DFT results

Calculations on SnGeO4 [P-3m1] (-1% biaxial strain in the (0001) plane) with hybrid DFT (HSE06) yield a theoretical band gap of 3.25 eV.

With GW (G₀W₀@LDA), we obtain for Li4OS [P-43m] a theoretical band gap of 4.53 eV.

Calculations on α-SnS with DFT-LDA yield a theoretical band gap of 0.73 eV. Measurements on it find a band gap of 1.08 eV (300 K, optical absorption).

With DFT (PBEsol), we obtain for ordered In0.5Sc0.5N [P-4m2] a theoretical band gap of 1.24 eV.

Calculations on NaAg2SbTe4 [I-42m] with B3LYP yield a theoretical band gap of 1.23 eV.

With PBE0@PBE, we obtain for Ga5AlN6 [R3] a theoretical band gap of 4.00 eV.

Calculations on β-Y2Si2O7 ([001] axis strained by +1.6%, remaining dimensions unchanged) with HSE06@PBE yield a theoretical band gap of 6.55 eV.

Calculations on vacancy-ordered double perovskite Cs2TeCl6 (under biaxial strain of +2% in the (001) plane) with DFT (PBEsol) yield a theoretical band gap of 2.58 eV. As measured, unstrained Cs2TeCl6 (Fm-3m) has an optical gap of 3.15 eV (powder, 300 K, UV-vis absorption).

Calculations on PbSnSe3 [R3m] with r²SCAN+rVV10 yield a theoretical band gap of 0.00 eV.

With DFT (PBE), we obtain for ZrWO5 [I4mm] a theoretical band gap of 1.43 eV.

Calculations on strontianite (SrCO3) [Pnma] with HSE06@PBE yield a theoretical band gap of 6.52 eV.

Calculations on B6N5P [Cm] (under biaxial strain of +2.4% in the (001) plane) with HSE06@PBE yield a theoretical band gap of 2.91 eV.